Calculated properties

formula & space group & system & theory & remark & volume [Å³ per atom] & measured \\
\hline
rhombohedral elemental antimony & - & - & PBEsol & - & 29.6 & volume 29.99 Å³/atom (78 K, diffraction) \\
InGaPSb & P3m1 & - & PET-OMat-S (machine-learned potential) & - & 28.4 & - \\
antiperovskite Gd$_3$AlC & - & under biaxial strain of +0.5% in the (001) plane & PBE & - & 24.3 & - \\
PbZnSSe & No. 156 & -0.75% [1$\bar{1}$00] uniaxial strain & PBE+D3(BJ) & - & 25.1 & - \\
TiVO4 & I-4m2 & +0.75% biaxial strain in the (110) plane & PBEsol & - & 11.0 & - \\
DyCo6In6 & P6/mmm & - & PBE & - & 17.0 & - \\
ordered TiSi$_{0.5}$Ge$_{0.5}$ & No. 12 & under biaxial strain of +1% in the (001) plane & PBEsol & - & 15.1 & - \\
Ag3I2Br & P-6m2 & - & PBE & - & 28.4 & - \\
anatase titanium(IV) oxide & - & under biaxial strain of -0.5% in the (110) plane & RPBE & - & 11.9 & unstrained TiO2 (I41/amd): volume 11.17 Å³/atom (diffraction) \\
β-tungsten monoboride & - & pressure: 5 GPa & r2SCAN & - & 10.2 & WB (I41/amd) at ambient pressure: volume 10.27 Å³/atom (diffraction) \\
rhombohedral moly disulfide & - & under biaxial strain of +1.5% in the (0001) plane & LDA & - & 17.1 & unstrained MoS2 (R3m): volume 17.73 Å³/atom (diffraction) \\
TaVO$_5$ & No. 65 & pressure: 4.5 GPa & PBEsol & - & 16.6 & TaVO5 (Pnma) at ambient pressure: volume 16.19 Å³/atom (diffraction) \\
CuO (copper monoxide) & No. 186 & - & PBE & - & 11.6 & CuO (C2/c): volume 10.13 Å³/atom (diffraction) \\
ZrPtSi & F-43m & - & PBEsol & - & 18.7 & ZrPtSi (Pnma): volume 16.17 Å³/atom (295 K, diffraction) \\
YLuO$_3$ & No. 164 & - & PBEsol & - & 12.7 & - \\
TiS (titanium monosulphide) & No. 166 & - & MACE-MPA-0 (machine-learned potential) & doubtful: it relaxed to a cell whose proportions differ from the given one's by over 8% & 14.8 & volume 14.86 Å³/atom (diffraction) \\
beta-salt of tartar & No. 15 & +1.5% [010] uniaxial strain & SevenNet-0 (machine-learned potential) & - & 16.5 & unstrained K2CO3 (P21/c): volume 15.71 Å³/atom (diffraction) \\
ordered In$_{0.5}$Ga$_{0.5}$Te & No. 23 & - & PBE & - & 31.2 & - \\
Ni$_3$PdSi$_4$ & No. 6 & -2.4% [010] uniaxial strain & PBEsol & - & 12.5 & - \\
BaPd2CTe & P4mm & -1% biaxial strain in the (001) plane & PBEsol & - & 20.4 & - \\
ScIn$_2$GaO$_6$ & No. 146 & -2% [1$\bar{1}$00] uniaxial strain & PBEsol & - & 11.5 & - \\
B2AlSb3 & Imm2 & - & MACE-MPA-0 (machine-learned potential) & - & 21.6 & - \\
Sr$_2$PtTeO$_6$ & No. 87 & pressure: 4 GPa & PBEsol & - & 13.5 & - \\
wurtzite CdS & P63mc & - & CHGNet 0.3.0 (machine-learned potential) & - & 26.2 & volume 25.12 Å³/atom (diffraction) \\